We ran GGA-PBEsol on CsRbLiInH$_{6}$ in P3m1 ((0001) biaxial strain, ε = -0.8%) and found that its volume is 16.1 Å³/atom. When Ba$_{3}$Ti$_{2}$S$_{6}$ in I4/mmm is calculated with PET-OMat-S (machine-learned potential), the lowest optical phonon at the zone centre (negative if imaginary) is 46.28 cm⁻¹. When CdScInO$_{4}$ in Imma is calculated with GGA-PBEsol, the formation energy is -2.18 eV/atom. When Sc$_{4}$Se$_{3}$SCl$_{4}$ in Fmm2 is calculated with PET-OMat-S+D3(BJ) (machine-learned potential), the volume is 23.9 Å³/atom. When AgCuCdSiSe$_{4}$ in I$\bar{4}$ is calculated with GGA-PBEsol (remark: without LO-TO splitting), the highest zone-center phonon is 394 cm-1. When Ge$_{2}$Si$_{7}$C in R3m is calculated with optB86b-vdW, the calculated band gap is 0.00 eV. We ran PBEsol on HSE06 bands + spin-orbit coupling on Ga$_{2}$AlN$_{3}$ in I$\bar{4}$m2 ((110) biaxial strain, ε = -0.75%) and found that its electron mobility at 300 K (mean over directions) is 1313 cm²/(V s), its electron mobility at 300 K (in the strained plane, on average) is 1310 cm²/(V s), its electron mobility at 300 K (normal to the strained plane) is 1321 cm²/(V s), its hole mobility at 300 K (mean over directions) is 84.45 cm²/(V s), its hole mobility at 300 K (in the strained plane, on average) is 86.97 cm²/(V s) and its hole mobility at 300 K (normal to the strained plane) is 79.41 cm²/(V s). When Cu$_{2}$PtNi in Pmmm is calculated with GGA-PBEsol, the volume is 12.1 Å³/atom. When ilmenite-type ZnSnO3 in R-3 (+1.2% uniaxial strain along [0001]) is calculated with GGA-PBEsol, the lowest optical phonon at the zone centre (negative if imaginary) is 110.6 cm⁻¹. We ran r²SCAN on ScInN$_{2}$ in Pmmn and found that its volume is 12.1 Å³/atom. We ran r2SCAN+D3(BJ) on Rb$_{2}$AgAuTe$_{2}$ in P$\bar{6}$m2 and found that its calculated band gap is 0.00 eV. When 4H-SnS$_{2}$ in P6$_{3}$mc ([1$\bar{1}$00], [11$\bar{2}$0] shear strain component = +1.5%) is calculated with optB88-vdW (remark: without LO-TO splitting), the highest zone-center phonon is 334 cm-1. Measurements on unstrained SnS2 (P-3m1) find a highest zone-centre phonon of 339 cm⁻¹ (single crystal, room-temperature far-infrared reflectivity). We ran r²SCAN on Na$_{2}$InYI$_{6}$ in R3 and found that its electron effective mass is 1.04 m_e. When Ga$_{3}$AlPAs$_{3}$ in R3m ((11$\bar{2}$0) biaxial strain, ε = +2.4%) is calculated with r²SCAN, the calculated band gap is 1.01 eV. When Bi$_{2}$S$_{2}$Te in Cm is calculated with LDA, the volume is 27.0 Å³/atom. We ran LDA on NiP$_{2}$ in Pnnm and found that its volume is 13.2 Å³/atom. In the lab, NiP2 (C2/c) shows a volume of 14.59 Å³/atom (diffraction). When TaPt$_{3}$ in Pm$\bar{3}$m is calculated with r2SCAN-L, the volume is 16.0 Å³/atom. Experiment gives TaPt3 (Pmmn) a volume of 15.39 Å³/atom (diffraction). We ran r2SCAN+SOC on ScZrV2As2 in I4mm and found that its density of states within about 0.2 eV of the Fermi level is 0.420 states/eV per atom. We ran optB88-vdW on CrAu$_{4}$ in C2/m and found that its magnetic moment is 0.00 μB/atom. We ran LDA on Li$_{2}$BaO$_{2}$ in P$\bar{3}$m1 and found that its calculated smallest direct gap is 3.265 eV. When Mg$_{4}$STe$_{3}$ in Cm is calculated with PET-OMat-S (machine-learned potential), the volume is 31.3 Å³/atom. We ran PET-OMAD-S (machine-learned potential) on MoAs$_{2}$ in C2/m (initialized in the C2/m phase) (remark: without LO-TO splitting) and found that its highest zone-center phonon is 295 cm-1. When W2N in Pnnm is calculated with r2SCAN+SOC, the formation energy is -0.04 eV/atom. In experiments on W2N (face-centred cubic, Fm-3m), the formation enthalpy is -17.2 kcal/mol. We ran LDA on PtCu$_{3}$ in I4/mmm and found that its volume is 12.0 Å³/atom.